Calculated properties

TiCrN2 (P-6, no. 174) was studied in RPBE, where its density of states N(E) averaged over approximately EF ± 0.4 eV equals 0.414 states/eV per atom, its degree of spin polarisation around EF equals 13.11 % and its maximum local spin moment equals 0.296 Bohr magnetons.
Zn(Ga) in β-InGaO3 (x_Zn = 12.5%) was studied in r2SCAN+rVV10, where its calculated largest energy gap near the Fermi level equals 2.005 eV and its calculated energy gap between occupied and unoccupied states equals 0.018 eV. Experiment gives undoped InGaO3 (β-Ga2O3 type, C2/m) a band gap of 3.3 eV (approximate).
the KNdO2(11-20) surface (R-3m, no. 166) (slab thickness = 5.4 Å) was studied in DFT (PBE), where its maximum local spin moment equals 2.851 Bohr magnetons.
the WC-type NbN(11-20) surface (slab thickness = 8.8 Å) was studied in BLYP (remark: doubtful: it includes the strain energy of another functional's geometry), where its surface energy γ equals 2.37 J m⁻².
GaAl2Sb3 (P3m1) was studied in DFT (PBE), where its volume equals 30.2 Å^3/atom.
Within DFT (r2SCAN), the C14 HfCr2(10-10) surface (slab thickness = 13.0 Å) is found to have a mean NN distance of 2.533 angstrom, a distance between the top and bottom atomic planes of the slab of 11.56 angstrom and a smallest interatomic separation of 2.221 angstrom.
An isolated sheet of alpha-GeS (1L) was studied in rev-vdW-DF2, where its electron affinity equals 3.53 eV. Measurements on GeS (Pnma) find an electron affinity of 4.11 eV (photoemission ionisation energy minus band gap).
Bi substituting for Sn (4-fold site) in Sn5C3 (P-43m) (1 in 20) was studied in DFT (PBE), where its substitution energy equals 0.12 eV.
Within PBE+D3(BJ), an isolated sheet of Cu2WS2Se2 (Cmm2, no. 35) (1L) is found to have a mean NN distance of 2.299 angstrom, a distance between the outermost atomic planes of 2.741 angstrom, a lattice constant a of 7.595 angstrom and a cell parameter along the b axis of 7.862 angstrom.
Within DFT (PBE), V(Sb)^{0} (site 4 of 5) in ordered Ga0.4Al0.6Sb (Cm, no. 8) (30-atom supercell, elemental reference states) (remark: doubtful) is found to have a ΔEf of 3.18 eV.
Cr3S4-type FeTi2S4 (C2/m, no. 12) was studied in DFT (PBE), where its net spin moment equals 0.32 μB per atom.
ordered Hf0.5Ti0.5Cl4 (P-1, no. 2) was studied in PBE+D3(BJ), where its volumetric mass density equals 3.249 g/cm³, its mean NN distance equals 2.316 angstrom, its lattice constant a equals 6.223 angstrom, its cell parameter along the b axis equals 7.306 angstrom, its c equals 11.71 angstrom and its mean nearest-neighbour (NN) distance of titanium for a coordination number of 6 equals 2.379 angstrom.
Within DFT (PBE), Se(Te)^{0} in PtSeTe (P3m1, no. 156) (27-atom supercell, elemental reference states) (remark: doubtful: it includes the strain energy of another functional's geometry) is found to have a ΔEf of -0.17 eV.
Within DFT-LDA, Ga5Al3N3Sb3As2 (P3m1) is found to have a density of states N(E) averaged over approximately EF ± 0.4 eV of 0.213 states/eV per atom.
Within DFT-LDA, an isolated sheet of Sb2Te3 (R-3m, no. 166) (1L) is found to have a cleavage energy of 0.33 J m⁻².
Within PBE0@PBE, the InAlS3(11-20) surface (R3c, no. 161) (slab thickness = 12.6 Å) is found to have a calculated minimum vertical band gap of 2.729 eV.
Within PBE+D3(BJ), an isolated sheet of PAsO4 (Pnma, no. 62) (3 ML) is found to have an electron affinity of 4.62 eV.
Within DFT (PBEsol), the C(111) surface (Fd-3m, no. 227) (film thickness: 12.3 Å, termination: H) is found to have an electron affinity of 0.79 eV.
Within SevenNet-0 (machine-learned potential), CaBeTiPb2 (P4/nmm, no. 129) is found to have a formation enthalpy of 0.00 eV atom⁻¹.
The (111) facet of awaruite (Ni3Fe) (slab thickness = 8.1 Å) was studied in DFT (PBEsol), where its E_vac − EF equals 5.17 eV.
Ti3Ni3O8 (R-3m, no. 166) was studied in CHGNet 0.3.0 (machine-learned potential), where its volume equals 11.1 Å^3/atom.
Within DFT (PBEsol), Cr(W) in tetragonal WSi2 (doped at 1 in 9, biaxially strained by -1.2% in the (001) plane) is found to have a lattice constant a of 3.165 angstrom, a c of 7.811 angstrom, an average distance from the impurity site to the 10 nearest atoms of 2.557 angstrom and a ΔV/V (per-atom volumes) of -0.539 %.
Within DFT (PBEsol), ordered Si2.5Ge0.5N4 (Pm, no. 6) is found to have a calculated energy gap of 3.99 eV.
Within PBEsol+D3, the ordered Sn0.5Si0.5O2(010) surface (Cmmm, no. 65) (slab thickness = 9.8 Å) is found to have an electron affinity of 5.84 eV.
Within rVV10, a sheet of InSbSe3 (R3m) (1 layer) is found to have a formation enthalpy of -0.29 eV atom⁻¹.
Within DFT (PBE), a neutral O vacancy (next to 1 Nb) in K2TaNbO6 (P4mm) (30-atom cell) is found to have a largest host-atom relaxation distance of 0.229 angstrom.
Within DFT (r2SCAN), V(Ba)^{0} (4-fold site) in Ba3Au2 (R-3, no. 148) (30-atom host supercell) is found to have a density of states N(E) averaged over approximately EF ± 0.4 eV of 0.802 states/eV per atom.
Sn5Pb3S2Se2Te4 (P1, no. 1) was studied in DFT (PBEsol), where its mixing enthalpy with respect to C2/m Pb4SSeTe2 and C2/m Sn4SSeTe2 equals 4.275 meV/atom.
V(F)^{0} in rutile NiF2 (24-atom host supercell) was studied in r2SCAN+rVV10, where its calculated energy gap between occupied and unoccupied states equals 0.337 eV.
the BaSrZr2O6(100) surface (I-42m, no. 121) (slab thickness = 8.7 Å) was studied in DFT (PBEsol), where its surface energy γ equals 1.20 J m⁻².
Within DFT (r2SCAN), the epsilon-Ti2N(001) surface (P4_2/mnm, no. 136) (slab thickness = 6.1 Å) is found to have an E_vac − EF of 3.10 eV.
Within hybrid DFT (HSE06), ordered MgS0.6Te0.4 (I-4m2, no. 119) is found to have a calculated energy gap of 2.78 eV.